DFT results

Compound & Symmetry & Case & lab value & Method & Remark & Result \\
\hline
tetragonal CaSnN2 & I-42d & - & - & HSE06 & - & V/N 16 Å³/atom \\
orthorhombic PtSi & Pnma & - & a = 5.93 Å (oP8, on the paper's own axes), density = 12.4 g/cm³ (MnP type) & r²SCAN & - & unit-cell edge length a 5.618 angstrom; unit-cell parameter b 3.612 angstrom; cell parameter along the c axis 5.943 angstrom; volumetric mass density 12.29 g cm⁻³; mean nearest-neighbour distance 2.416 angstrom; distance from silicon to the closest atom in its first coordination shell 2.416 angstrom \\
hexagonal Ni$_3$Sn & P6$_3$/mmc, No. 194 & - & volume = 12.89 Å³/atom (diffraction) & MACE-MPA-0 (machine-learned potential) & - & V/N 13 Å³/atom \\
orthorhombic CaLuGaSi & Amm2, No. 38 & - & - & HSE06 & doubtful & mean Fermi velocity ⟨v$_F$⟩ 3.468 10⁵ m/s \\
scheelite-type BaWO4 & I41/a & - & formation enthalpy = -407 kcal/mol (298 K) & LDA & - & formation enthalpy -3.0 eV/atom \\
tetragonal TaW$_2$Ga & P4/mmm, No. 123 & - & - & HSE06 & - & density of states N(E) averaged over approximately E$_F$ ± 0.2 eV 0.491 states/eV per atom; mean Fermi velocity ⟨v$_F$⟩ 3.710 10⁵ m/s; arithmetic mean of the Voigt and Reuss shear moduli 111.4 GPa; VRH Young's modulus 289.8 GPa; single-crystal elastic constant C11 337.5 GPa; single-crystal elastic constant C12 198.3 GPa \\
tetragonal Ta$_2$Ni$_4$Al$_3$Ga$_3$ & I4/mmm, No. 139 & keeping the V$_2$Ni$_4$Al$_3$Ga$_3$ lattice & - & r2SCAN+rVV10 & - & density of states N(E) averaged over approximately E$_F$ ± 0.4 eV 0.396 states/eV per atom \\
orthorhombic AlB$_2$N$_3$ & Imm2, No. 44 & at 4 GPa & - & r²SCAN & - & V/N 7 Å³/atom \\
CdRhNiTl & F-43m & - & - & PBEsol & - & density of states N(E) averaged over approximately E$_F$ ± 0.2 eV 0.637 states/eV per atom; mean Fermi velocity ⟨v$_F$⟩ 4.428 10⁵ m/s; single-crystal elastic constant C11 137.7 GPa; single-crystal elastic constant C12 152.7 GPa; single-crystal elastic constant C44 72.48 GPa \\
Sc2MoZn5 & I4mm & - & - & r2SCAN+rVV10 & - & density of states N(E) averaged over approximately E$_F$ ± 0.2 eV 0.668 states/eV per atom \\
cubic MgRhPdZn & F-43m, No. 216 & - & - & LDA & - & single-crystal elastic constant C44 96.48 GPa; ν$_{VRH}$ 0.307; isotropic aggregate V$_P$ 5.364 km/s; isotropic aggregate V$_S$ 2.832 km/s; Θ$_D$ (elastic) 395.3 K \\
orthorhombic InGa$_4$Sb$_5$ & Imm2, No. 44 & - & - & r²SCAN & doubtful: the gap is so narrow that the bands may be inverted & harmonic average of the effective mass of holes over crystal directions 0.045 mₑ \\
monoclinic Ca$_2$CN$_2$Cl$_2$ & C2/m, No. 12 & - & - & PET-OMAD-S (machine-learned potential) & - & arithmetic mean of the Voigt and Reuss shear moduli 24.48 GPa; VRH Young's modulus 63.62 GPa; ν$_{VRH}$ 0.299; isotropic aggregate V$_P$ 5.792 km/s; isotropic aggregate V$_S$ 3.099 km/s; Θ$_D$ (elastic) 394.8 K \\
orthorhombic Cu$_2$GeTe$_3$ & Imm2, No. 44 & +2% equibiaxial strain in (010) & - & PBEsol & without LO-TO splitting & ω$_{max}$(Γ) 212 cm-1 \\
monoclinic MgSF & C2/m, No. 12 & - & - & PBEsol & - & V/N 17 Å³/atom \\
tetragonal SrInAlTe$_4$ & P4/nbm, No. 125 & - & - & r2SCAN+D3(BJ)-ATM & - & formation enthalpy -1.0 eV/atom \\
Au & Fm-3m & +1% uniaxial strain along [110] & unstrained Au (Fm-3m): plasma energy = 8.6 eV (Drude model) & WC & - & density of states N(E) averaged over approximately E$_F$ ± 0.2 eV 0.277 states/eV per atom; mean Fermi velocity ⟨v$_F$⟩ 13.74 10⁵ m/s; free-carrier plasma energy averaged over all directions 9.029 eV; product of resistivity and electron mean free path, averaged over directions 8.415 10⁻¹⁶ Ω m²; energy relative to the unstrained structure 0.461 meV atom⁻¹; stress along the uniaxial loading direction (positive for tension) 0.918 GPa \\
rhombohedral SrAu$_2$Ga & R-3m, No. 166 & - & - & SevenNet-0 (machine-learned potential) & - & bulk elastic modulus 58 GPa \\
Ti2RhC & P63/mmc & on the lattice of V2RhC & - & LDA & - & density of states N(E) averaged over approximately E$_F$ ± 0.2 eV 0.451 states/eV per atom \\
tetragonal LiLa$_2$AuO$_2$S$_2$ & P-4m2, No. 115 & - & - & r²SCAN & - & V/N 18 Å³/atom \\
orthorhombic GeSi$_5$C$_2$ & Pmm2, No. 25 & - & - & HISS & - & V/N 15 Å³/atom \\
monoclinic La$_4$SnGe$_3$ & Cm, No. 8 & - & - & PBEsol & - & V/N 27 Å³/atom \\
MgZnO2 & C2/m & -1% uniaxial strain along [010] & - & PBEsol & - & V/N 9 Å³/atom \\
La3Y3Bi3Te2Se & Cm & - & - & SOGGA & - & V/N 30 Å³/atom \\
Y2Sc3In2N7 & R3m & -3% biaxial strain in the (0001) plane & - & r2SCAN+D3(BJ) & - & computed E$_{gap}$ 0.8 eV \\
L10 TiGa & - & - & - & PBEsol & - & density of states N(E) averaged over approximately E$_F$ ± 0.2 eV 0.705 states/eV per atom; mean Fermi velocity ⟨v$_F$⟩ 4.191 10⁵ m/s \\
tetragonal Cs$_2$K$_2$Mg$_4$SbAs$_3$ & I4mm, No. 107 & -0.75% equibiaxial strain in (001) & - & mBEEF & - & computed smallest direct gap 1.598 eV \\
monoclinic PbSnSSe & P2/m, No. 10 & - & - & r²SCAN & - & min. optical phonon freq. at Γ (imag. as negative) -86.17 cm-1 \\
monoclinic MgHg$_2$S$_3$ & Cc, No. 9 & - & - & HSE06 & - & computed E$_{gap}$ 1.6 eV \\
tetragonal Ti$_8$Mo$_2$NiPt & I4/mmm, No. 139 & - & - & r2SCAN+rVV10 & - & formation enthalpy -0.3 eV/atom \\
tetragonal YHfTaO$_6$ & P4$_2$nm, No. 102 & - & - & r²SCAN & - & volumetric mass density 7.761 g cm⁻³; mean nearest-neighbour distance 2.030 angstrom; unit-cell edge length a 4.886 angstrom; cell parameter along the c axis 9.755 angstrom; average Y-site bond length (6 nearest neighbors) 2.252 angstrom \\
TiRhAu & C2/c & on the lattice of TiRhCu & - & PBEsol & - & min. optical phonon freq. at Γ (imag. as negative) 91.69 cm-1 \\